Zn2ScGa3O8 (space group R-3m); evGW0@r2SCAN; calculated smallest direct gap 4.944 eV
cubic antiperovskite Sr3SnO; r2SCAN; lattice parameter a 5.147 Å; theoretical density 4.843 g cm⁻³; average nearest-neighbor distance ⟨dNN⟩ 2.786 Å; shortest Sn–neighbor distance in the first coordination shell 3.639 Å; longest center-to-vertex distance in the Sn coordination polyhedron 3.639 Å [experiment: a = 5.12 Å (perovskite type, X-ray diffraction), density = 4.78 g/cm³ (perovskite type)]
AlP (space group No. 136), +1% biaxial strain parallel to (100); GFN1-xTB (tight binding); ΔE vs. the undeformed cell 1.369 meV/atom; average in-plane stress (tensile positive) 0.980 GPa
InSbSe4 (space group No. 12); PET-OMAD-S (machine-learned potential); bulk modulus B0 52 GPa
K2VMnF6 (space group No. 225); LDA; maximum site-projected spin moment 4.773 μB
CsIF6 (space group No. 166); HSE06; electron band mass 2.18 m0
Ca2SrBr6 (space group No. 189); HSE06; calculated energy gap 5.03 eV
CaGeF6 (space group R-3m); PBE0; calculated smallest direct gap 8.954 eV
NaAg2ScCl6 (space group No. 148); LDA (remark: doubtful); hole eff. mass (directional harmonic avg.) 1.851 m0
CaO (space group No. 194); PBEsol; softest optical mode frequency at q = 0 (negative if unstable) 181.4 cm-1; average lattice thermal conductivity at 300 K 15.86 W/(m·K); phonon thermal conductivity κph in the plane normal to c at 300 K 15.44 W/(m·K); κL,c(300 K) 16.71 W/(m·K); isotropic average of the lattice thermal conductivity tensor at 300 K in the absence of isotopic disorder 16.28 W/(m·K) [experiment: CaO (Fm-3m): thermal conductivity = 30 W/(m K) (300 K), thermal conductivity = 14 W/(m K) (ceramic, pore-free), thermal conductivity = 13.9 W/(m K) (ceramic, pore-free)]
TiPO4 (space group Cmcm); r2SCAN; theoretical density 3.688 g cm⁻³; average nearest-neighbor distance ⟨dNN⟩ 1.604 Å; lattice parameter a 5.470 Å; b-axis lattice constant 8.035 Å; lattice parameter c 5.853 Å; ⟨d⟩ from the Ti site to its 6 NNs 2.050 Å [experiment: a = 5.298, b = 7.911, c = 6.347 Å (diffraction, on the paper's own axes)]
SnGeSi4 (space group I-4m2); HLE16; hole eff. mass (directional harmonic avg.) 0.171 m0
BeScAlSe4 (space group No. 82); r2SCAN; cell volume per atom 24.7 Å³/atom
Cd2ZnSe3 (space group No. 9); r2SCAN+rVV10; cell volume per atom 26.2 Å³/atom
MgGeAs2 (space group No. 33); PBEsol; cell volume per atom 24.7 Å³/atom
ScNiCuZn (space group No. 216); r2SCAN; average DOS within approximately ±0.2 eV of the Fermi level 0.543 states/eV per atom; average vF 5.558 10⁵ m/s; intraband plasma frequency ωp (isotropic average) 5.864 eV; mean ρ0 × λ over crystal directions 8.567 10⁻¹⁶ Ω m²
Sn6STe5 (space group No. 164), under 2 GPa; PBEsol; cell volume per atom 28.6 Å³/atom
NbWV2Si4 (space group Pmm2); BEEF-vdW; average DOS within approximately ±0.2 eV of the Fermi level 0.563 states/eV per atom
CsCdP (space group No. 129); DD-r2SCANH; calculated energy gap 1.32 eV
CaScAg2Pb2 (space group No. 164); r2SCAN+rVV10; average DOS within approximately ±0.2 eV of the Fermi level 0.463 states/eV per atom
KLiSe (space group P4/nmm); PBEsol; calculated smallest direct gap 2.606 eV
Mg2CdHgTe4 (space group No. 156); HSE06; calculated energy gap 1.33 eV
Ba2Y2LiAg3 (space group No. 107), uniaxially strained by -0.5% along [001]; PBEsol; softest optical mode frequency at q = 0 (negative if unstable) 45.72 cm-1
Mg3IrGa3Ge2 (space group P-62m); rVV10; ΔHf -0.25 eV/atom
GaAl2BN4 (space group I-4); PBEsol; cell volume per atom 9.4 Å³/atom
TiOs2Pb (space group No. 225); HSE06 (remark: doubtful); calculated smallest direct gap 0.566 eV
ZrTi3Mo6Cr2 (space group No. 160), keeping the Hf3ZrMo6Cr2 lattice; LDA; average DOS within approximately ±0.4 eV of the Fermi level 0.796 states/eV per atom
Ga4AsP3 (space group I-42m); HSE06; calculated energy gap 2.08 eV [experiment: GaP0.75As0.25 (alloy, F-43m): band gap = 2.12 eV (300 K, indirect, single-crystal epitaxial film, optical measurement)]
CaZnGe (space group No. 194); LDA; cell volume per atom 20.1 Å³/atom
ZrMo2B2 (space group No. 139); r2SCAN; average DOS within approximately ±0.2 eV of the Fermi level 0.321 states/eV per atom; intraband plasma frequency ωp (isotropic average) 5.552 eV; in-plane Drude plasma frequency 5.748 eV; Drude plasma energy ħω_p along the c axis 5.138 eV; mean ρ0 × λ over crystal directions 11.43 10⁻¹⁶ Ω m²; basal-plane resistivity scaling figure of merit (ρ0λ) 10.68 10⁻¹⁶ Ω m²
Sr2PtAuZn2Si4 (space group No. 21); r2SCAN; ΔHf -0.57 eV/atom
ZrTaV2Ge2 (space group No. 99); optB86b-vdW; average DOS within approximately ±0.2 eV of the Fermi level 0.432 states/eV per atom